DFT results

## SrCaSb in I4/mmm
BEEF-vdW results
average volume per atom: 35 Å³ per atom

## tetragonal PtTeO4 in I-4
PBEsol results
average volume per atom: 15 Å³ per atom

## gray tin (Sn), biaxially strained by +0.5% in the (110) plane
LAK results
average volume per atom: 38 Å³ per atom
measured: unstrained Sn (Fd-3m): volume 34.19 Å³/atom (diffraction)

## tetragonal La4SnSe3 in I4/mmm
PET-OMat-S (machine-learned potential) results
average volume per atom: 30 Å³ per atom